{"formula": "Na2GaAlO4", "sg": "C2/m, no. 12", "case": "neutral Ga-on-Al antisite defect, 32-site supercell, all Δμ = 0 relative to the elemental phases", "xc": "GGA-PBEsol", "defect formation enthalpy ΔHf [eV]": 2.8}
{"formula": "Al2H3P3O9", "sg": "P63/m", "case": "Cl substituting for O (2-fold site), 1 in 18", "xc": "PBE+D3", "remark": "doubtful: it includes the strain energy of another functional's geometry", "substitution energy E_sub [eV]": 4.4}
{"formula": "InGa3As4", "sg": "P3m1, no. 156", "case": "substitutional Sb impurity at the As site (site 7 of 8), 1/24 substitution", "observed": "In0.25Ga0.75As (alloy, F-43m): band gap 1.18 eV (film, strained on GaAs, optical measurement)", "xc": "HSEsol", "calculated largest energy gap near the Fermi level [eV]": 0.582, "calculated highest occupied to lowest unoccupied eigenvalue gap [eV]": 0.582}
{"formula": "Nb4AsP3", "sg": "Pmm2, no. 25", "case": "substitutional Zr impurity at the Nb site (site 3 of 4), 25% Zr-doped, -2% (001) epitaxial strain ({001} in tetragonal indexing)", "xc": "WC", "density of states within about 0.4 eV of the Fermi energy [states/eV per atom]": 0.521}
{"formula": "Fe3CoB4", "sg": "Amm2, no. 38", "xc": "GGA-PBEsol", "density of states within about 0.4 eV of the Fermi energy [states/eV per atom]": 0.753, "spin polarization around the Fermi energy [%]": -42.47, "max. atomic spin moment ms [Bohr magnetons]": 1.006}
{"formula": "Mo2S3Se", "sg": "P3m1, no. 156", "case": "neutral S-on-Mo antisite defect (next to 6 S), 24-site supercell", "xc": "DFT-LDA", "remark": "doubtful", "net spin magnetization integrated over the cell [Bohr magnetons]": 0.380, "max. atomic spin moment ms [Bohr magnetons]": 0.076}
{"formula": "zirconium dioxide (ZrO2)", "case": "(100)-cut slab, ~9 Å thick, outermost Zr replaced by Ti", "xc": "GGA-PBE", "calculated minimum direct band gap [eV]": 1.694}
{"formula": "CSi2(010) surface", "sg": "C2/m, no. 12", "case": "9.7 Å thick film", "xc": "GGA-PBE", "mean nearest-neighbour distance [angstrom]": 1.769, "z_max − z_min of the slab's atomic positions [angstrom]": 8.082, "min. internuclear distance [angstrom]": 1.421}
{"formula": "RbNaH2O2", "sg": "Pm, no. 6", "case": "substitutional Cs impurity at the Rb site, 1/6 substitution", "xc": "MACE-MPA-0 (machine-learned potential)", "substitution energy E_sub [eV]": 0.0}
{"formula": "hexagonal close-packed ruthenium(10-10) surface", "case": "11.6 Å thick film", "observed": "bulk Ru (hexagonal, P63/mmc): band gap 0 eV (a metal, no gap)", "xc": "AM05", "calculated band gap Eg [eV]": 0.0}
{"formula": "LuScTa2O8", "sg": "P2, no. 3", "case": "substitutional Mo impurity at the Ta site (site 1 of 2), 1/4 substitution", "xc": "GGA-PBE", "cell parameter a [angstrom]": 4.905, "lattice parameter b [angstrom]": 5.734, "length of lattice vector c [angstrom]": 5.170, "average of the 6 shortest interatomic distances from the doping site [angstrom]": 2.001, "volume change per atom [%]": -0.513}
{"formula": "hexagonal cadmium selenide(10-10) surface", "case": "14.9 Å thick film", "observed": "CdSe (P63mc): band gap 1.75 eV (n-type)", "xc": "HSE06@PBE", "calculated minimum direct band gap [eV]": 1.813}
{"formula": "tin monoxide (SnO)", "sg": "Pmn21, no. 31", "case": "isolated sheet, layer count 4", "observed": "bulk SnO (P4/nmm): smallest direct gap 2.27 eV", "xc": "optB86b-vdW", "calculated minimum direct band gap [eV]": 2.047}
{"formula": "K4ZnP2", "sg": "R-3m, no. 166", "case": "substitutional Ag impurity at the Zn site, at a (0001) biaxial strain of +3% (ordered structure's axes), site fraction 1/4", "xc": "HSE03", "calculated largest energy gap near the Fermi level [eV]": 0.799, "calculated highest occupied to lowest unoccupied eigenvalue gap [eV]": 0.401, "net spin magnetization integrated over the cell [Bohr magnetons]": 1, "max. atomic spin moment ms [Bohr magnetons]": 0.164}
{"formula": "TaAl(010) surface", "sg": "Cmmm, no. 65", "case": "19.0 Å thick film", "xc": "GGA-PBEsol", "remark": "doubtful: it includes the strain energy of another functional's geometry", "surface energy per unit area [J m⁻²]": 2.2}
{"formula": "YCu(110) surface", "sg": "Pm-3m, no. 221", "case": "4.8 Å thick film", "xc": "DFT-LDA", "remark": "doubtful: it includes the strain energy of another functional's geometry", "surface energy per unit area [J m⁻²]": 1.2}
{"formula": "Pb5S3SeTe", "sg": "R3m", "case": "Al substituting for Pb (site 1 of 5), 1 in 20", "xc": "DFT-LDA", "calculated highest occupied to lowest unoccupied eigenvalue gap [eV]": 0.000}
{"formula": "rutile chromium dioxide", "sg": "P42/mnm, no. 136", "observed": "volume 9.50 Å³/atom (diffraction)", "xc": "PET-OMat-S (machine-learned potential)", "mean atomic volume [A^3/atom]": 10}
{"formula": "TiVSi4(001) surface", "sg": "P2/c, no. 13", "case": "8.1 Å thick film", "xc": "r2SCAN meta-GGA", "density of states within about 0.2 eV of the Fermi energy [states/eV per atom]": 0.583}
{"formula": "SnGe2S4O2", "sg": "P1, no. 1", "xc": "r2SCAN meta-GGA", "formation enthalpy [eV/atom]": -0.8}
{"formula": "PdSeS", "sg": "Pca21, no. 29", "xc": "PET-MAD-S 1.6 (machine-learned potential)", "mean atomic volume [A^3/atom]": 21}
{"formula": "VPt3", "sg": "Pm-3m", "case": "neutral B interstitial, 32-atom cell", "xc": "r2SCAN meta-GGA", "density of states within about 0.4 eV of the Fermi energy [states/eV per atom]": 0.787, "spin polarization around the Fermi energy [%]": 66.99, "net spin magnetization integrated over the cell [Bohr magnetons]": 12.3, "max. atomic spin moment ms [Bohr magnetons]": 1.812}
{"formula": "ruthenium aluminide (RuAl)", "sg": "R-3m, no. 166", "case": "biaxially strained by +1% in the (111) plane", "xc": "r2SCAN meta-GGA", "density of states within about 0.4 eV of the Fermi energy [states/eV per atom]": 0.710}
{"formula": "Li2Pt(11-20) surface", "sg": "P6/mmm, no. 191", "case": "12.5 Å thick film", "xc": "GGA-PBE", "remark": "doubtful: it includes the strain energy of another functional's geometry", "surface energy per unit area [J m⁻²]": 0.9}